| Compound | Symmetry | System | measured | Method | Remark | Result |
|---|---|---|---|---|---|---|
| scandium copper aluminum oxide ScCu₂AlO₄ | P2/m | - | - | vdW-DF-C09 | - | average volume per atom 11.3 Å^3/atom |
| As1 F4 Na1 | R3̄m | - | - | rev-vdW-DF2 | - | calculated smallest valence-to-conduction band gap at the same k-point 4.008 eV |
| lutetium tantalum oxide LuTa₃O₉ | P2₁/m | -2.25% biaxial strain in (100), no Poisson relaxation | - | r2SCAN | - | energy relative to the unstrained structure 16.72 meV/atom; average of the two in-plane principal stresses (tension taken as positive) -9.550 GPa |
| rock-salt TiN | - | (110) biaxial strain, ε = -0.75% | unstrained TiN (rock-salt (B1), Fm-3m): band gap 0 eV (a metal, no gap) | r2SCAN | - | calculated bandgap energy 0.00 eV |
| Bi5 Ga6 Sb1 | Pmm2 | - | - | PBEsol | - | average volume per atom 31.1 Å^3/atom |
| Co3Ni4Cu3 | P3m1 | - | - | PBEsol | - | average volume per atom 10.7 Å^3/atom |
| B1 LiH | - | ε_[110] = -1.5%, uniaxial | - | PBE | - | calculated bandgap energy 2.85 eV |
| alpha-Zr | P6₃/mmc | (101̄0) biaxial strain, ε = -3% | - | EAM (force field) | - | energy relative to the unstrained structure 20.34 meV/atom; average of the two in-plane principal stresses (tension taken as positive) -4.733 GPa |
| ordered Sc₀.₇₅Al₀.₂₅N | R3̄m | ε_[112̄0] = -1.5%, uniaxial | - | PBE | doubtful: the gap is so narrow that the bands may be inverted | average electron effective mass 0.28 m_0 |
| ordered Sn₀.₄Si₀.₆ | Cm | (001) biaxial strain, ε = -1% | - | r2SCAN | - | a-axis length 13.58 Å; unit-cell edge length b 4.101 Å; unit cell dimension c 10.24 Å; theoretical density 4.262 g/cm³; average nearest-neighbor distance ⟨dNN⟩ 2.471 Å; minimum first-shell distance around Si 2.358 Å |
| WC-type VN | - | - | - | LAK | doubtful | N(E) within ~0.2 eV of EF 0.097 states/eV per atom |
| ordered Hf₀.₅Zr₀.₅Se₂ | P3̄m1 | - | - | HSE06@PBE | - | calculated smallest valence-to-conduction band gap at the same k-point 2.104 eV |
| hafnium tungsten nitride HfWN | Cm | - | - | PET-MAD-S 1.6 (machine-learned potential) | - | ΔEf -0.86 eV atom⁻¹ |
| C1 O2 | C2/c | - | C1 O2 (Pa-3): volume 14.82 Å³/atom (150 K, diffraction) | r2SCAN | - | average volume per atom 7.7 Å^3/atom |
| HgCd3S4 | P3m1 | on the lattice of HgZn3S4 | - | PBE | - | harmonic mean of the directional hole effective masses 0.291 m_0 |
| ordered Sn₀.₅Si₄.₅C | P3 | (0001) biaxial strain, ε = +2% | - | PBE | - | average volume per atom 18.1 Å^3/atom |
| calcium tungsten oxide Ca₃WO₆ | R3̄ | (0001) biaxial strain, ε = +1% | unstrained Ca3WO6 (P21/c): volume 12.91 Å³/atom (diffraction) | r2SCAN | - | average volume per atom 14.1 Å^3/atom |
| Sc2Sb2Se3Te3 | Cm | - | - | PBE+D3(BJ) | - | theoretical density 5.754 g/cm³; average nearest-neighbor distance ⟨dNN⟩ 2.778 Å; a-axis length 19.54 Å; unit-cell edge length b 4.047 Å; unit cell dimension c 7.006 Å; interaxial angle β in the conventional cell 96.88 degrees |
| ordered AlP₀.₇₅As₀.₂₅ | Amm2 | - | - | MACE-MPA-0 (machine-learned potential) | - | bulk modulus B 95 GPa |
| vanadium rhenium selenide VReSe₄ | - | ultrathin sheet, cell parameters taken from VReS₄ | - | PBE | - | IP 4.98 eV |
| Ga2B2N3As | Pmm2 | at 2 GPa | - | PBE0 | - | calculated bandgap energy 2.85 eV |
| Fe₂CoNi intermetallic | P4/mmm | - | - | PBEsol | - | magnetic moment 1.94 Bohr magnetons per atom |
| RbAlO2 | Fd-3m | - | - | PBEsol | - | calculated bandgap energy 3.31 eV |
| Na | Im3̄m | - | bulk modulus 6.8 GPa (300 K) | PBE+D4 | - | bulk modulus B 8 GPa |
| yttrium lutetium scandium oxide YLuSc₂O₆ | P6̄m2 | - | - | PBE | - | theoretical density 5.535 g/cm³; average nearest-neighbor distance ⟨dNN⟩ 2.110 Å; a-axis length 3.550 Å; unit cell dimension c 24.73 Å; mean Lu-site bond distance (CN = 6) 2.271 Å |
| K3CoF6 | Fm-3m | - | - | PBEsol | - | average volume per atom 16.6 Å^3/atom |
| forsterite (Mg₂SiO₄) | - | under 7.5 GPa pressure | - | r2SCAN | - | longest Mg bond length in the first coordination shell 2.157 Å; (V − V0)/V0 -4.938 % |
| TiB | Pnma | +0.8% biaxial strain in the (001) plane | - | optB88-vdW | - | N(E) within ~0.2 eV of EF 0.505 states/eV per atom |
| ordered Mg₀.₄Cd₀.₂Zn₀.₄Se | Imm2 | - | - | r²SCAN+D3(BJ)-ATM | - | calculated bandgap energy 2.04 eV |
| MnSn₂ intermetallic | I4/mcm | (100) biaxial strain, ε = -1.5% | unstrained MnSn2 (tetragonal, I4/mcm): ordered moment 2.33 μB (for Mn, 4.2 K) | WC | - | N(E) within ~0.2 eV of EF 0.534 states/eV per atom; degree of spin polarisation around EF -32.35 %; largest local spin magnetic moment μ_spin 2.247 μ_B |
| bismuth ruthenium aluminum oxide Bi₂RuAlO₆ | P4/mmm | - | - | PBEsol | doubtful | N(E) within ~0.2 eV of EF 0.365 states/eV per atom |
| molybdenum rhenium sulfide Mo₃ReS₈ | P6̄m2 | under 1.5 GPa pressure | - | r²SCAN+D3(BJ)-ATM | - | N(E) within ~0.4 eV of EF 0.254 states/eV per atom |